Calculated properties

| crystal | space group | case | functional | result | experimental value |
|---|---|---|---|---|---|
| MoAs$_{2}$ | C2/m | +3% uniaxial strain along [001] | r²SCAN+D3(BJ) | volume 16.9 Å³/atom | unstrained MoAs2 (C2): volume = 16.77 Å³/atom (diffraction) |
| In$_{3}$Ga$_{2}$P$_{4}$Sb | R3m | +1.6% biaxial strain in the (0001) plane | DFT-HSE06 | energy relative to the unstrained cell 5.408 meV/atom; mean in-plane stress, positive in tension 2.089 GPa | - |